crystal & space group & method & result & experimental value \\
\hline
berthierite (FeSb₂S₄) & Pnma & LDA & longitudinal sound velocity 4.58 km s⁻¹; transverse sound velocity 2.51 km s⁻¹; T_D 313 K & Debye temperature = 247 K (orthorhombic berthierite, ceramic, calorimetric, heat capacity below 6 K) \\
NaCl-type thorium mononitride & - & r2SCAN0 & E_f -1.76 eV/atom & formation enthalpy = -93.5 kcal/mol (single crystal, 298 K) \\
lanthanum vanadate & P2₁/c & BEEF-vdW & average volume per atom 14.4 Å³/atom & volume = 13.91 Å³/atom (diffraction) \\
GdPd & Cmcm & PBE0 & a 3.782 angstrom; lattice parameter b 10.637 angstrom; cell parameter along the c axis 4.614 angstrom & a = 3.736, b = 10.55, c = 4.548 Å (diffraction, on the paper's own axes) \\
C15 RbBi₂ & - & MS2 & average volume per atom 35.7 Å³/atom & - \\
chalcopyrite CdGeAs2 & I-42d & revTPSS & average volume per atom 25.3 Å³/atom & - \\
ZrS3 & P21/m & HSE06+D3 & E_f -1.44 eV/atom & formation enthalpy = -619.8 kJ/mol (powder, assessed value from Chemical Thermodynamics of Zirconium) \\
barium copper sulfur fluoride & P4/nmm & RPBE & a 4.191 angstrom; cell parameter along the c axis 9.228 angstrom & a = 4.123, c = 9.033 Å \\
paratellurite (tellurium dioxide) & - & BLYP & high-frequency dielectric constant 5.13 & electronic permittivity = 5.38 (alpha, tetragonal paratellurite, single crystal, along c, 300 K, FT-IR reflectance) \\
Ba₄Ga₄SnSe₁₂ & P-42₁c & B3LYP & a 14.089 angstrom; cell parameter along the c axis 6.657 angstrom & a = 13.607, c = 6.51 Å (tetragonal) \\
bismuthinite (Bi2S3) & Pnma & HSE06+D3 & average volume per atom 23.6 Å³/atom & volume = 25.35 Å³/atom (diffraction) \\
rock-salt RbCl & Fm-3m & LDA & elastic stiffness constant C33 53.6 GPa; elastic stiffness constant C44 4.8 GPa; elastic stiffness constant C66 4.8 GPa & C44 = 4.7 GPa (rock salt, single crystal) \\